DFT results

When monoclinic N2O4 (P21/c) is calculated with rev-vdW-DF2, the cell volume per atom is 13.3 Å³ per atom. As measured, it has a volume of 13.54 Å³/atom (228 K, diffraction). When AgGaAl4S8 (F-43m, No. 216) is calculated with r2SCAN, the cell volume per atom is 18.6 Å³ per atom. When Li2CoF4 (Imma) is calculated with r2SCAN+U, the cell volume per atom is 10.4 Å³ per atom. When Ca3Al3N5 (P-1, No. 2) is calculated with r2SCAN, the cell volume per atom is 13.2 Å³ per atom. We ran HSE06 on NdSc(PO4)2 (I-4m2, No. 119) and found that its cell volume per atom is 11.9 Å³ per atom. When Sr3Ga4O9 (P-1, No. 2) is calculated with HSE06, the cell volume per atom is 15.2 Å³ per atom. When CuMg2GaTe4 (I-42m, No. 121) is calculated with r2SCAN+rVV10, the cell volume per atom is 30.1 Å³ per atom. We ran r2SCAN on BaPd3Sb (Imma) and found that its cell volume per atom is 24.1 Å³ per atom. We ran r2SCAN+rVV10 on Sb3TeSe2 (P-3m1, No. 164) and found that its cell volume per atom is 29.5 Å³ per atom. We ran r2SCAN on GaMoO2 (P2/c, No. 13) and found that its cell volume per atom is 11.5 Å³ per atom. We ran r2SCAN+rVV10 on SrPdTeO6 (P312, No. 149) and found that its cell volume per atom is 13.9 Å³ per atom. When pseudowollastonite-type SrGeO3 (C2/c, No. 15) is calculated with HSE06, the cell volume per atom is 16.1 Å³ per atom. Measurements on it find a volume of 15.91 Å³/atom (293 K, diffraction). When Zr2V3Ni (P6_3/mmc, No. 194) is calculated with r2SCAN, the cell volume per atom is 15.9 Å³ per atom. We ran r2SCAN on τ-Nb2Co21B6 and found that its cell volume per atom is 9.8 Å³ per atom. When Zr3Ni4Si4 (Immm, No. 71) is calculated with r2SCAN, the cell volume per atom is 14.2 Å³ per atom. When Cs2CuO2 (I4/mmm) is calculated with rev-vdW-DF2, the cell volume per atom is 25.6 Å³ per atom. Measurements on Cs2CuO2 (I4/mmm) find a volume of 23.03 Å³/atom (diffraction). When Pt4Ag (R-3m, No. 166) is calculated with optB86b-vdW, the cell volume per atom is 15.6 Å³ per atom. When SiP2O7 (P6_3/m, No. 176) is calculated with r2SCAN+rVV10, the cell volume per atom is 11.4 Å³ per atom. Experiment gives SiP2O7 (P21/c) a volume of 11.01 Å³/atom (diffraction). When AsTeSe2 (P1, No. 1) is calculated with r2SCAN, the cell volume per atom is 36.7 Å³ per atom. We ran r2SCAN on V6MnGa (Pm-3) and found that its cell volume per atom is 13.2 Å³ per atom. We ran r2SCAN+rVV10 on Ba3TaP3O (Pnma, No. 62) and found that its cell volume per atom is 30.0 Å³ per atom. When Li3CuV4O12 (C2, No. 5) is calculated with r2SCAN+rVV10, the cell volume per atom is 11.8 Å³ per atom. When KTbTe4 (P4/nbm) is calculated with r2SCAN, the cell volume per atom is 34.5 Å³ per atom. We ran r2SCANh on BaCdGa4O8 (Imm2) and found that its cell volume per atom is 13.6 Å³ per atom.